Q: What does r2SCAN give for Nd3BeCrS7 (P63, No. 173)?
A: The electric field gradient (EFG) V_zz at beryllium nuclei is 0.081 ×10²¹ V/m², the Be quadrupolar asymmetry parameter η_Q is 0.00, the abs(C_Q) for Be is 0.104 MHz, the highest ν_NQR(Be) is 0.052 MHz, the electric field gradient (EFG) V_zz at chromium nuclei is -0.98 ×10²¹ V/m² and the Cr quadrupolar asymmetry parameter η_Q is 0.00.

Q: What does HSE06 give for Lu2Ni3P4 (P-4m2)?
A: The computed bandgap energy is 0.00 eV.

Task: estimate the r2SCAN result for Ni3Sb (Pm-3m, No. 221).
Answer: occupation n_3d per Ni atom 8.9, normalized first moment of the occupied Ni 3d projected density of states about E_F -2.05 eV, occupation n_5s per Sb atom 1.6, normalized first moment of the occupied Sb 5s projected density of states about E_F -11.11 eV, occupation n_5p per Sb atom 3.5 and normalized first moment of the occupied Sb 5p projected density of states about E_F -5.47 eV

Task: estimate the r2SCAN result for Ba2EuIrO6 (C2/m).
Answer: magnetization M 0.40 μB/atom

Task: estimate the r2SCAN result for ZrAu2Zn6 (C2/m, No. 12).
Answer: electronic DOS at the Fermi energy 0.30 per eV per atom

Task: estimate the r2SCAN+rVV10 result for BaAgScSe3 (Pnma).
Answer: d_NN(Ag–Se) 2.62 Å, d_NN(Sc–Se) 2.68 Å and d_NN(Ba–Se) 3.22 Å

Q: What does r2SCAN give for Mn5Rh6Zn (Immm)?
A: The electronic DOS at the Fermi energy is 0.68 per eV per atom.

Q: What does r2SCAN give for ThAs (Pm-3m)?
A: The atomic volume is 24.5 Å³ per atom.
Experimentally, ThAs (Fm-3m) has a volume of 26.62 Å³/atom (diffraction).